Computed values

compound & space group & system & experimental value & functional & remark & volume [Å³/atom] \\
\hline
tetragonal CuAgHgSiS$_{4}$ & No. 82 & - & - & DFT (PBEsol) & - & 20.1 \\
orthorhombic PtCuPTe$_{2}$ & No. 36 & -1% (100) biaxial strain & - & DFT (PBEsol) & - & 20.9 \\
tetragonal Ba$_{2}$LuO$_{3}$F & No. 129 & - & - & SevenNet-l3i5 (machine-learned potential) & - & 18.5 \\
monoclinic Tl$_{2}$BiO$_{5}$ & No. 15 & - & - & DFT (PBEsol) & - & 15.2 \\
monoclinic Nb$_{4}$Ir$_{3}$Pt & No. 10 & at p = 2.5 GPa & - & PET-MAD-S 1.6 (machine-learned potential) & - & 15.9 \\
Pd4Al3Ga3 & Pc & - & - & PET-OMAD-S (machine-learned potential) & - & 15.9 \\
cubic Ag$_{4}$TeO$_{4}$S & No. 198 & at p = 10 GPa & - & PET-OMat-S (machine-learned potential) & - & 14.9 \\
Ti4Ga2S & C2/m & - & - & PET-OMat-S (machine-learned potential) & - & 16.3 \\
tetragonal SnGe$_{3}$ & No. 115 & - & - & PET-OMat-S (machine-learned potential) & - & 27.0 \\
trigonal SrCd$_{2}$As$_{2}$ & No. 164 & uniaxially strained by +1.6% along [0001] & - & DFT-LDA & - & 24.4 \\
monoclinic calcium acetylide-II & - & - & CaC2 (P-1): volume = 16.32 Å³/atom (diffraction) & PET-OMat-S (machine-learned potential) & - & 16.2 \\
tetragonal NiAu$_{3}$In & No. 107 & - & - & DFT (PBEsol) & - & 16.5 \\
BaCuBiS3 & P21/m & +1.5% uniaxial strain along [010] & - & r2SCAN meta-GGA & - & 25.5 \\
Pb3TeSeI2 & Cm & - & - & DFT (PBEsol) & - & 36.6 \\
tetragonal Hf$_{2}$SiGeO$_{8}$ & No. 119 & - & - & MACE-MPA-0+D3(BJ) (machine-learned potential) & - & 11.3 \\
rhombohedral Pb$_{3}$SnHgSe$_{5}$ & No. 160 & - & - & DFT-LDA & - & 26.4 \\
chalcopyrite AIS & - & uniaxially strained by -0.5% along [110] & unstrained AgInS2 (I-42d): volume = 24.16 Å³/atom (diffraction) & DFT (PBEsol) & - & 23.8 \\
hexagonal Zr$_{6}$FeGaSn & No. 174 & -3% (0001) biaxial strain & - & mBEEF & - & 19.9 \\
tetragonal Cs$_{2}$TeO$_{2}$F$_{4}$ & No. 139 & at p = 4 GPa & - & DFT (PBEsol) & - & 17.9 \\
trigonal NaHf$_{2}$Cl$_{6}$ & No. 162 & - & - & DFT (PBEsol) & - & 23.8 \\
tetragonal SrCaMgAl$_{7}$ & No. 115 & at p = 4 GPa & - & PET-OMat-S (machine-learned potential) & - & 20.9 \\
cubic germanium diphosphide & No. 205 & - & - & r2SCAN meta-GGA & - & 17.6 \\
cubic HfSi$_{3}$C$_{4}$ & No. 215 & Imm2 atomic arrangement with 50% mixed pairs & - & DFT (PBEsol) & - & 11.6 \\
tetragonal Co$_{4}$ZnGa$_{3}$ & No. 123 & - & - & DFT-LDA & - & 11.1 \\
tetragonal Ti$_{6}$Fe$_{2}$Co$_{3}$Ir & No. 107 & -4.5% (110) biaxial strain & - & r2SCAN meta-GGA & doubtful & 12.9 \\
orthorhombic Al$_{3}$PAs$_{2}$ & No. 71 & - & - & r2SCAN meta-GGA & - & 17.5 \\
NaVN2 & Fd-3m & - & - & HSE03 & - & 16.8 \\
GaAsS4 & I-4 & - & - & HSE06 hybrid DFT & - & 24.8 \\
tetragonal BaPt$_{2}$P & No. 141 & +4.5% (110) biaxial strain & - & DFT-LDA & - & 25.9 \\
cubic Ag$_{3}$Zn & No. 221 & - & - & DFT (PBEsol) & - & 16.0 \\
tetragonal In$_{4}$Bi$_{3}$Sb & No. 107 & - & - & HISS & doubtful: it relaxed to a cell whose proportions differ from the given one's by over 8% & 30.5 \\
monoclinic HfZrTaNbSn$_{2}$ & No. 5 & - & - & PET-OMAD-S (machine-learned potential) & - & 20.6 \\